DFT results

1. trigonal BaSrSc4O8 in #162: SG4 (remark: doubtful) reciprocal of the direction-averaged inverse hole effective mass 2.905 m₀
2. pyrochlore In2Si2O7, (001)-plane biaxial strain: -1%: GGA-PBEsol electron effective mass 0.28 m₀
3. tetragonal BaYSe2F in #123: GGA-PBEsol c13 17.35 GPa, c33 158.8 GPa, c44 20.00 GPa, Poisson's ratio ν_H in the Hill approximation 0.266, longitudinal sound velocity v_l (polycrystalline) 4.549 km/s, speed of sound (shear waves, polycrystal) 2.567 km/s
4. Y6ScAlN8 in P2/m: SevenNet-l3i5 (machine-learned potential) lowest zone-centre optic mode frequency (negative when imaginary) -78.79 cm⁻¹
5. tetragonal Ag8Ge in #139: r2SCAN+rVV10 mean atomic volume 17.0 Å^3/atom
6. LuAu2 in P6/mmm, +3.6% uniaxial strain along [0001]: WC mean atomic volume 20.7 Å^3/atom
7. tetragonal YZn2Sn2 in #129: HSE ΔH_f -0.22 eV/atom
8. Cd2Al2Se3Te2 in P-3m1, +3% biaxial strain in the (0001) plane, other dimensions held: HSE06+D3 average nearest-neighbor distance 2.572 angstrom, minimum distance from Al to its nearest neighbors 2.305 angstrom, longest Al bond length in the first coordination shell 2.305 angstrom
9. hexagonal WS2 in #187, (0001)-plane biaxial strain: -0.75%: rev-vdW-DF2 electron effective mass 0.53 m₀
10. monoclinic C4Br2F6Te in #15: HSE06+D3(BJ) mean atomic volume 18.6 Å^3/atom
11. tetragonal Cd2SnGeAs4 in #121: SevenNet-l3i5 (machine-learned potential) mean atomic volume 28.0 Å^3/atom
12. tetragonal LuSb2O4Cl in #123: r²SCAN ΔH_f -2.24 eV/atom
13. hexagonal Sc4GaC2Bi in #187: PET-OMat-S (machine-learned potential) modulus of rigidity (Hill average) 57.79 GPa, modulus of elasticity (Hill average) 141.8 GPa, c11 184.4 GPa, c12 61.23 GPa, c13 29.79 GPa, c33 172.3 GPa
14. rhombohedral Zn3In2Se6 in #146, +2.25% strain applied along the [11-20] axis: GGA-PBEsol electron effective mass 0.10 m₀
15. Cr4AgCdSe8 in F-43m: r²SCAN total magnetic moment per atom 0.81 μB per atom
16. YSiGe in P63/mmc: OFR2 (remark: doubtful: it includes the strain energy of another functional's geometry) ΔH_f -0.51 eV/atom
17. stannite Cu2HgSiTe4 in I-42m: HSE calculated E_gap 0.87 eV
18. trigonal Na2BeSnP2 in #156, same cell size and shape as Na2BeGeP2: HSE calculated lowest direct band-gap energy E_dir 2.141 eV
19. tetragonal Ni2AuCuIn8 in #89, applied [001]–[110] shear of +2.25%: r2SCAN+SOC average DOS within approximately ±0.4 eV of the Fermi level 0.404 states/eV per atom
20. monoclinic ZnN4H8Cl2 in #12: HSE threshold energy for strong absorption (10 per micrometer) 6.800 eV, reflectance R at λ = 589 nm 6.404 %, refractive index at a wavelength of 589 nm 1.678, extinction coefficient κ (λ = 589 nm) 0.000, refractive index at a wavelength of 193 nm 2.016, extinction coefficient κ (λ = 193 nm) 0.009
21. ScGeSbS4 in R3m: vdW-DF-C09 mean atomic volume 21.7 Å^3/atom
22. Sc2Au4Cd3 in P-3m1: SOGGA calculated E_gap 0.00 eV
23. hexagonal TiFe6Ge4Si2 in #191: HSEsol calculated E_gap 0.00 eV
24. cubic TaCo in #221, (001)-plane biaxial strain: -1%: LDA (remark: not the ground state; doubtful) mean atomic volume 13.5 Å^3/atom
25. tetragonal Nb2Co2SiGe in #115, -1.2% strain applied along the [001] axis: r²SCAN electron effective mass 0.24 m₀
26. trigonal Na2TiF6 in #162: PET-MAD-S 1.6+D3(BJ) (machine-learned potential) mean atomic volume 12.5 Å^3/atom; vs measured: Na2TiF6 (P-3m1): volume 13.93 Å³/atom (diffraction)
27. tetragonal Sc4In3N7 in #139, I4/mmm-ordered, unlike-pair fraction 57%: vdW-DF-C09 (remark: doubtful: it includes the strain energy of another functional's geometry) energy relative to the ordered I4mm structure 19.80 meV atom⁻¹
28. triclinic Cu2ZnGeS2Se2 in #1, same cell size and shape as Cu2ZnSnS2Se2: r²SCAN calculated E_gap 0.42 eV; vs measured: Cu2ZnGeS2Se2 (alloy, I-4): band gap 1.69 eV (film, external quantum efficiency edge)
29. V2CoGa in Immm: MACE-MPA-0 (machine-learned potential) (remark: doubtful: it relaxed to a cell whose proportions differ from the given one's by over 8%) bulk modulus B 172 GPa
30. MnFeNi6 in P4/mmm, at 8 GPa: MACE-MPA-0 (machine-learned potential) mean atomic volume 10.9 Å^3/atom
31. monoclinic Au3Pd7 in #12: r²SCAN mean atomic volume 15.7 Å^3/atom
32. triclinic C12H10Cl2HgN2O4 in #2, (001)-plane biaxial strain: -3%: r2SCAN+D3(BJ) (remark: doubtful) reciprocal of the direction-averaged inverse hole effective mass 1.925 m₀